monoclinic AlBO3 (C2/c, #15) / r2SCAN+rVV10 / net magnetization: 0.00 μB per atom
cubic MoRhBaKO6(1 1 1) (F-43m, #216) / r²SCAN (remark: may be polar) / E_surf: 1.28 J/m²
orthorhombic GaNi3Si5(1 0 1) (Imm2, #44), without spin polarization / r²SCAN / E_surf: 1.28 J/m²
TbEr3Br6 (P2/m) / r2SCAN+rVV10 / calculated density: 6.24 g/cm³ / ΔE vs. competing phases: 27 meV atom⁻¹
orthorhombic AlBa3As3 (Cmce, #64) / r2SCAN+rVV10 / formation enthalpy: -1.29 eV atom⁻¹
trigonal Th2YCN2 (P-3m1, #164) / r²SCAN / compression modulus: 165 GPa
cubic GaRu2Sc(1 0 0) (Fm-3m, #225) / r²SCAN / E_surf: 1.81 J/m²
tetragonal Al3Li3Sb2Te2Br2 (P-4m2, #115) / r²SCAN / optical dielectric constant calculated with r2SCAN: 5.66
triclinic W8Zn7Sr16BaO48(1 0 -1) (P-1, #2) / r²SCAN (remark: perhaps lowered by a distortion) / E_surf: 0.98 J/m²
Sc2Fe3Co (Cmcm) / r²SCAN / formation enthalpy: -0.23 eV atom⁻¹
rhombohedral Os7ScHo2B2(10-14) (R3m, #160) / r²SCAN / E_surf: 2.31 J/m²
cubic Ga3CuNi4 (Im-3m, #229) / r²SCAN / formation enthalpy: -0.30 eV atom⁻¹
tetragonal Pt2GdCa(1 1 1) (P4/mmm, #123) / r²SCAN / E_vac − EF: 3.02 eV
HfPo4Te (Cmcm) / r2SCAN+D4 / calculated density: 8.58 g/cm³ / ΔE vs. competing phases: 49 meV atom⁻¹ / density of states at the Fermi level: 0.04 per eV per atom
Heusler AlVFe2 / r²SCAN / calculated density: 6.97 g/cm³ / ΔE vs. competing phases: -47 meV atom⁻¹ / cohesive energy of the solid: 4.66 eV atom⁻¹
orthorhombic Sc2Pr2SrO7 (Cmc21, #36) / r2SCAN+rVV10 / formation enthalpy: -3.70 eV atom⁻¹
monoclinic RuInSr2O6 (P21/c, #14) / HSE06 / theoretical band gap: 2.63 eV
trigonal Cu2BaGeSe4 (P3121, #152) / HSE06 / theoretical band gap: 1.61 eV [experiment: band gap = 1.88 eV (powder)]
tetragonal ReNb10AlSr8Tl4O40 (P4/m, #83) / r2SCAN, at 300 K / m*_DOS,e: 1.77 m_e / density of states effective mass of holes mdh: 9.02 m_e
orthorhombic V4Bi2O13(1 0 0) (Cmc21, #36) / r2SCAN+rVV10 / semilocal ionization energy: 8.51 eV / electron affinity (semilocal DFT): 7.12 eV
hexagonal MgBaGeO4(0001) (P63, #173) / r²SCAN (remark: may be polar) / E_surf: 1.08 J/m²
delafossite CuFeO2 (R-3m) / r²SCAN / maximum local magnetic moment: 3.86 μ_B / magnetization: 0.00 T / energy of the lowest non-ferromagnetic order relative to the ferromagnetic state: -34 meV per magnetic atom [experiment: ordered moment = 4.4 μB (for Fe, by neutron diffraction), saturation moment per atom = 1.25 μB (delafossite, rhombohedral, powder, in a saturating field, 8 K, pulsed-field magnetization)]
orthorhombic AlLa3O6(2 2 1) (Cmc21, #36) / r²SCAN (remark: may be polar) / E_surf: 1.02 J/m²
cubic CdNi4Fe (F-43m, #216) / r²SCAN / formation enthalpy: 0.08 eV atom⁻¹